Band gap: theory against experiment

### NaPTeO5 (P-1)
| source | value | notes |
|---|---|---|
| r2SCAN | 4.28 eV | calculated |
| SCAN | 4.17 eV | calculated |
| GW (G0W0@r²SCAN) | 6.15 eV | calculated |
| r²SCAN-L | 3.97 eV | calculated |
| PBEsol | 3.69 eV | calculated |
| measured | 3.83 eV | powder, 298 K, UV-vis-NIR diffuse reflectance |

### RbCu2VS4 (Ama2)
| source | value | notes |
|---|---|---|
| GW (G0W0@r²SCAN) | 2.02 eV | calculated |
| HSE06 | 2.15 eV | calculated |
| PBE | 1.11 eV | calculated |
| PBE0 | 2.92 eV | calculated |
| PBEsol | 1.11 eV | calculated |
| measured | 1.45 eV | optical measurement |

### monoclinic TaS3 (P21/m)
| source | value | notes |
|---|---|---|
| vdW-DF3-opt2 | 0.00 eV | calculated |
| r²SCAN+rVV10 | 0.00 eV | calculated |
| measured | 0.16 eV | monoclinic, Peierls gap 2Δ of the charge-density-wave state |

### Ti2Co (Fd-3m)
| source | value | notes |
|---|---|---|
| PBEsol | 0.00 eV | calculated |
| TM | 0.00 eV | calculated |
| LDA | 0.00 eV | calculated |
| r2SCAN | 0.00 eV | calculated |
| measured | 0 eV | a metal, no gap |

### Na2ZnSnS4 (I-4)
| source | value | notes |
|---|---|---|
| HSE06 | 3.13 eV | calculated |
| GW (G0W0@r²SCAN) | 3.72 eV | calculated |
| PBE0 | 3.88 eV | calculated |
| HSE06 with spin-orbit coupling | 3.13 eV | calculated |
| r2SCAN | 2.54 eV | calculated |
| measured | 3.1 eV | tetragonal |

### NaScTe2 (R-3m)
| source | value | notes |
|---|---|---|
| HSE06 | 1.44 eV | calculated |
| PBE | 0.69 eV | calculated |
| GW (G0W0@HSE06) | 1.91 eV | calculated |
| LDA | 0.39 eV | calculated |
| PBEsol | 0.53 eV | calculated |
| measured | 1.2 eV | powder, optical absorption |

### Y3CuGeS7 (P63)
| source | value | notes |
|---|---|---|
| HSE06 | 2.86 eV | calculated |
| r²SCANh | 2.81 eV | calculated |
| r2SCAN | 2.13 eV | calculated |
| DD-r²SCANH with spin-orbit coupling | 3.04 eV | calculated |
| measured | 2.12 eV | hexagonal, approximate |

### NaCu5S3 (P6322)
| source | value | notes |
|---|---|---|
| r2SCAN | 0.00 eV | calculated |
| HSE06 | 0.00 eV | calculated |
| r²SCAN+rVV10 | 0.00 eV | calculated |
| PBE | 0.00 eV | calculated |
| measured | 0.49 eV | optical gap, hydrothermally synthesised, diffuse reflectance |

### η-Ti4Co2O
| source | value | notes |
|---|---|---|
| r2SCAN | 0.00 eV | calculated |
| measured | 0 eV | metallic, no gap |

### Cr2GaC (P63/mmc)
| source | value | notes |
|---|---|---|
| r2SCAN | 0.00 eV | calculated |
| measured | 0 eV | Cr2AlC type, a metal, no gap |

### raspite-type PbWO4
| source | value | notes |
|---|---|---|
| PBE | 2.64 eV | calculated |
| r²SCAN+U | 3.21 eV | calculated |
| PBEsol | 2.55 eV | calculated |
| r2SCAN | 3.13 eV | calculated |
| HSE06 | 3.93 eV | calculated |
| measured | 3.75 eV | optical gap, 6 K, exciton band from reflectance with Kramers-Kronig analysis |

### K2Cu2ThS4 (C2/m)
| source | value | notes |
|---|---|---|
| r²SCAN+rVV10 | 1.23 eV | calculated |
| DD-r²SCANH with spin-orbit coupling | 2.45 eV | calculated |
| HSE06 | 1.95 eV | calculated |
| r2SCAN | 1.30 eV | calculated |
| PBEsol | 0.96 eV | calculated |
| measured | 2.17 eV | optical gap, at an unstated temperature, by optical spectroscopy |